ordered Mn₂In₀.₅Al₀.₅B₂ [Cmmm] (ferromagnetic order) was studied in DFT (PBEsol), where its V/N equals 10 Å³ per atom.
Within DFT (PBE), Li₂Cu₂MoS₄ (lithium copper molybdenum sulfide) [I-42m] is found to have a density of states within about 0.2 eV of the Fermi energy of 0.323 states/eV per atom and a spin polarization near E_F of 79.82 %.
Ca₃Cu₂O₄Cl₂ [I4/mmm] (under biaxial strain of +1% in the (001) plane) was studied in MACE-MPA-0 (machine-learned potential), where its V/N equals 15 Å³ per atom.
zinc-blende ZnS (sheared by +3% between the [110] and [001] axes) was studied in DFT (r2SCAN), where its calculated E_g (direct) equals 2.633 eV. In the lab, unstrained ZnS (sphalerite, F-43m) shows a band gap of 3.7 eV (0 K).
Within mBJ, Cd₂TiSnO₆ (cadmium titanium tin oxide) [R3] is found to have a harmonic mean of the directional hole effective masses of 1.566 m₀.
Cr3Si-type Mo₃Si was studied in DFT (PBEsol), where its V/N equals 14 Å³ per atom. Experiment gives it a volume of 14.64 Å³/atom (diffraction).
Within PET-OMat-S (machine-learned potential), intermetallic TaW [Cmmm] (under biaxial strain of +1.2% in the (001) plane) is found to have a lowest zone-center optical phonon frequency (negative if imaginary) of 134.1 cm^-1.
Within PBE+D3(BJ), Ga₂AlAs₃ (gallium aluminum arsenide) [Imm2] (under biaxial strain of +1.6% in the (001) plane) (remark: without LO-TO splitting) is found to have a highest phonon wavenumber at q = 0 (without LO–TO splitting) of 353 cm^-1.
Within DFT (LDA), MoSeTe [R3m] (+2.4% (0001) biaxial strain, out-of-plane dimension fixed) is found to have a strain energy per atom of 15.44 meV/atom and a half-trace of the in-plane stress tensor (compression negative) of 4.458 GPa.
ordered KLi₄Ta₀.₅Nb₀.₅O₅ [P1] (under biaxial strain of +0.8% in the (010) plane) was studied in optB88-vdW, where its calculated bandgap equals 4.2 eV.
Within DFT (PBE), TaNbMo2Co12 [P-6m2] (-0.5% biaxial strain in the (0001) plane) is found to have a net magnetization of 0.2 μ_B/atom.
Within PET-OMat-S (machine-learned potential), Pb5STe4 [I4/mmm] is found to have a V/N of 34 Å³ per atom.
Zn₃S₂Se [P3m1] (at a pressure of 4 GPa) was studied in MACE-MPA-0 (machine-learned potential), where its V/N equals 20 Å³ per atom.
ordered Ga₀.₇₅Al₀.₂₅Sb [R3m] (uniaxially strained by -1% along [0001]) was studied in r²SCAN+D3(BJ), where its strain energy per atom equals 0.986 meV/atom and its uniaxial stress (tension positive) equals -1.034 GPa.
Within DFT (PBEsol), K₂MnF₆ (potassium manganese fluoride) [Fm-3m] (fixed Rb₂MnF₆ cell) is found to have a net magnetization of 0.3 μ_B/atom.
ZrGeO₄ [P4/nbm] was studied in SevenNet-0 (machine-learned potential), where its Hill shear modulus equals 70.37 GPa, its modulus of elasticity (Hill average) equals 191.1 GPa, its Voigt-Reuss-Hill Poisson ratio ν_VRH equals 0.357, its longitudinal sound velocity v_l (polycrystalline) equals 7.349 km s⁻¹, its polycrystalline shear wave velocity equals 3.461 km s⁻¹ and its elastic-constant Debye temperature T_D equals 525.7 K.
Within PBE+D3(BJ), SnBeS₂ (tin beryllium sulfide) [Cm] is found to have a polycrystalline shear wave velocity of 2.139 km s⁻¹ and an elastic-constant Debye temperature T_D of 261.5 K.
NbTe₄ (niobium telluride) [P4/mcc] was studied in DFT (PBE), where its Hill shear modulus equals 20.39 GPa, its modulus of elasticity (Hill average) equals 50.77 GPa, its C11 equals 73.56 GPa, its C12 equals 14.80 GPa, its C13 equals 10.96 GPa and its C33 equals 78.04 GPa.
Within PET-OMat-S (machine-learned potential), HfTi₃CN₃ [Amm2] (remark: without LO-TO splitting) is found to have a highest phonon wavenumber at q = 0 (without LO–TO splitting) of 677 cm^-1.
Within DFT (PBEsol), Hf4CN3 [Pm-3m] (+1% biaxial strain in the (001) plane) is found to have a density of states within about 0.2 eV of the Fermi energy of 0.273 states/eV per atom, a strain energy per atom of 4.488 meV/atom and a half-trace of the in-plane stress tensor (compression negative) of 6.388 GPa.
Within PBEsol+U, Ag₂TiMoO₆ (silver titanium molybdenum oxide) [P4/mmm] (remark: doubtful) is found to have a density of states within about 0.2 eV of the Fermi energy of 0.143 states/eV per atom.
Within DFT (PBE), a sheet of TaPtS4 (+4.5% biaxial strain in its plane) is found to have a vacuum work function of 5.4 eV.
intermetallic ZrAl [P4/mmm] was studied in DFT (PBE), where its lowest zone-center optical phonon frequency (negative if imaginary) equals 230.4 cm^-1.
Within DFT (PBE), ordered Pb₂SnS₂Te₀.₅Se₀.₅ [Amm2] (under biaxial strain of -0.5% in the (001) plane) is found to have a harmonic mean of the directional hole effective masses of 0.523 m₀, a strain energy per atom of 0.313 meV/atom and a half-trace of the in-plane stress tensor (compression negative) of -0.340 GPa.